DFT results

[DFT-HSE06] Pb4Hg4Se7S [P3m1]: volume = 29.7 Å³/atom
[DFT-r2SCAN] trigonal FeNaO6I [P312, trigonal]: volume = 12.3 Å³/atom
[PET-MAD-S 1.6 (machine-learned potential)] cubic YPo [Fm-3m, cubic]: volume = 31.7 Å³/atom; vs lab value: volume = 30.53 Å³/atom (diffraction)
[DFT-PBEsol] tetragonal Sc3Y4 [I4/mmm, tetragonal]: volume = 27.6 Å³/atom
[DFT-r2SCAN] monoclinic YSbS3 [P2_1/m, monoclinic]: volume = 23.3 Å³/atom
[DFT-r2SCAN] orthorhombic Cu8Ca2Sb3As [Amm2, orthorhombic]: volume = 17.5 Å³/atom
[DFT-r2SCAN] orthorhombic MgH2OCl2 [Pnma, orthorhombic]: volume = 15.1 Å³/atom
[DFT-PBEsol] tetragonal rutile SnO2: volume = 12.2 Å³/atom; vs lab value: volume = 11.97 Å³/atom (diffraction)
[SevenNet-l3i5 (machine-learned potential)] rhombohedral Mo3AsP2 [R32, rhombohedral]: volume = 15.2 Å³/atom
[DFT-r2SCAN] monoclinic Sr2Te3Se3 [Cm, monoclinic]: volume = 29.5 Å³/atom
[DFT-PBEsol] tetragonal TaBa2S2Se2 [I4/mmm, tetragonal]: volume = 26.2 Å³/atom
[r2SCAN+rVV10] monoclinic In3AsS3 [Cm, monoclinic]: volume = 27.3 Å³/atom